Calculated properties

formula & space group & system & functional & result & observed \\
\hline
cubic BaSrAlTaO6 & F-43m, #216 & - & LMBJ & average electron effective mass 1.08 m₀ & - \\
rock-salt NaF & Fm-3m & -3% biaxial strain in the (111) plane & PET-OMat-S+D3(BJ) (machine-learned potential) & V/N 11.9 A^3/atom & unstrained NaF (Fm-3m): volume = 12.49 Å³/atom (341 K, diffraction) \\
PtN2O2 & R-3m & +3% biaxial strain in the (0001) plane & PBEsol0 & calculated band gap 3.65 eV & - \\
Sc2Zn & I4/mmm & - & TPSS & formation energy -0.22 eV atom⁻¹ & - \\
rhombohedral H3SBr & R3m, #160 & uniaxially strained by +1.5% along [1-100] & PBEsol+D4 & calculated band gap 4.32 eV & - \\
tetragonal ordered Mg0.8Cd0.2S & I-4m2, #119 & - & mBJ & directionally averaged hole effective mass (harmonic mean) 1.169 m₀ & - \\
orthorhombic ReRh2 & Cmcm, #63 & at a pressure of 7.5 GPa & DFT-HSE06 & lowest optical-branch frequency at the BZ center (negative for an imaginary mode) 108.9 1/cm & - \\
BaSrNi2Ru2Ge4 & C222 & on the lattice of BaCaNi2Ru2Ge4 & DFT-PBEsol & average DOS within approximately ±0.2 eV of the Fermi level 0.442 states/eV per atom & - \\
rhombohedral Ti3Si4C7 & R3m, #160 & - & PET-OMat-S (machine-learned potential) & lowest optical-branch frequency at the BZ center (negative for an imaginary mode) 51.63 1/cm & - \\
monoclinic PbMg4S3Se2 & C2/m, #12 & - & SOGGA & calculated band gap 1.71 eV & - \\
HfTiMnCo & P4mm & - & PET-OMat-S (machine-learned potential) & formation energy -0.35 eV atom⁻¹ & - \\
CaMg3Se4 & Pm-3m & - & DFT-r2SCAN & average electron effective mass 0.30 m₀ & - \\